DFT results

crystal	symmetry	case	theory	remark	result	measured
AlTe	P-3m1	-	HSE06+D3	without LO-TO splitting	highest optical phonon frequency at Γ 446 cm⁻¹	-
α-quartz GeO2	P3121	+3% biaxial strain in the (0001) plane	DFT-r2SCAN	without LO-TO splitting	highest optical phonon frequency at Γ 950 cm⁻¹	unstrained GeO2 (P3121): highest zone-centre phonon 960 cm⁻¹ (Raman)
In2Al2AsP3	P3m1	-	DFT-r2SCAN	without LO-TO splitting	highest optical phonon frequency at Γ 439 cm⁻¹	-
MoVS3Se	P3m1	-	DFT (LDA)	-	density of states within about 0.2 eV of the Fermi energy 0.521 states/eV per atom; largest local spin magnetic moment μ_spin 0.000 Bohr magnetons	-
hexagonal TiVGe	P-62m	-	PBEsol+SOC	-	net magnetization 0.23 μB per atom	-
trigonal ZrPt3S4Se4	P3m1	-	r2SCAN+D3(BJ)	doubtful: the cell and its end members may not have kept one structure	excess enthalpy over a mechanical mixture of P3m1 PtSSe and P3m1 ZrSSe 72.69 meV per atom	-
RuCo2Ga3	P4/mmm	-	DFT-HSE06	-	average volume per atom 12.2 Å^3/atom	-
tetragonal LiGaSe2	I-42d	-	DFT-HSE06	-	calculated minimum direct energy gap 3.163 eV; hole eff. mass (directional harmonic avg.) 0.471 m_0; Voigt–Reuss–Hill shear modulus 19.77 GPa; Hill-averaged Young's modulus 50.80 GPa; C11 56.89 GPa; C12 24.65 GPa	band gap 3.4 eV (powder, optical band gap)
monoclinic Ag2InGaSe2Te2	C2	+2% (001) biaxial strain	DFT-PBEsol	without LO-TO splitting	highest optical phonon frequency at Γ 207 cm⁻¹	-
monoclinic Sc2VPd3	P2/m	-	DFT-r2SCAN	-	lattice parameter along the a axis 4.450 angstrom; lattice parameter b 3.374 angstrom; unit-cell parameter c 7.112 angstrom; crystallographic density Dx 7.542 g/cm³; avg. NN distance rNN 2.762 angstrom; mean V–neighbor distance (8 nearest neighbors) 2.812 angstrom	-
cubic MgZnK2F6	Fm-3m	-	DFT-r2SCAN	-	formation enthalpy -3.20 eV per atom	-
rhombohedral YHfN2	R-3m	-	DFT-r2SCAN	-	lattice parameter along the a axis 3.298 angstrom; unit-cell parameter c 16.41 angstrom; crystallographic density Dx 9.524 g/cm³; avg. NN distance rNN 2.307 angstrom	-
trigonal Ba2SrAs2	P-3m1	-	DFT-r2SCAN	-	hole eff. mass (directional harmonic avg.) 0.422 m_0	-
orthorhombic TiMoGe2Si2	Amm2	+1% uniaxial deformation along [001]	DFT (LDA)	-	density of states within about 0.2 eV of the Fermi energy 0.434 states/eV per atom; strain energy 1.356 meV per atom; axial stress under uniaxial loading (tensile positive) 3.123 GPa	-
trigonal BaSr2ZrSn2O9	P3m1	-	rigid-ion Morse (force field)	-	bulk modulus B0 162 GPa	-
cubic TaIrCu4	F-43m	-	DFT-r2SCAN	without LO-TO splitting	highest optical phonon frequency at Γ 398 cm⁻¹	-
AlN	F-43m	-0.5% uniaxial strain along [111]	MACE-MPA-0 (machine-learned potential)	-	average volume per atom 10.7 Å^3/atom	unstrained AlN (P63mc): volume 10.43 Å³/atom (diffraction)
tetragonal KNa2VO4	I-42m	-	r2SCAN+D3(BJ)	-	static relative permittivity 6.7	-
orthorhombic TiNi3	Fmmm	-	DFT-r2SCAN	-	density of states within about 0.4 eV of the Fermi energy 0.894 states/eV per atom; highest Gamma-point phonon wavenumber of the calculated cell 280.1 cm⁻¹	-
Ag2In2Se3S	Pm	-	DFT-HSE06	-	excess enthalpy over a mechanical mixture of Pmn21 AgInS2 and Pmn21 AgInSe2 -2.423 meV per atom	-
tetragonal AgCuZnSiSe4	I-4	-	DFT-PBEsol	-	average volume per atom 22.1 Å^3/atom	-
monoclinic AgAuSe2	C2/m	-	DFT-PBEsol	without LO-TO splitting	highest optical phonon frequency at Γ 212 cm⁻¹	-
cubic W3Ta	Pm-3n	-	DFT-r2SCAN	without LO-TO splitting	highest optical phonon frequency at Γ 223 cm⁻¹	-
trigonal P2O2S	P-3m1	-	vdW-DF-cx	-	average volume per atom 14.2 Å^3/atom	-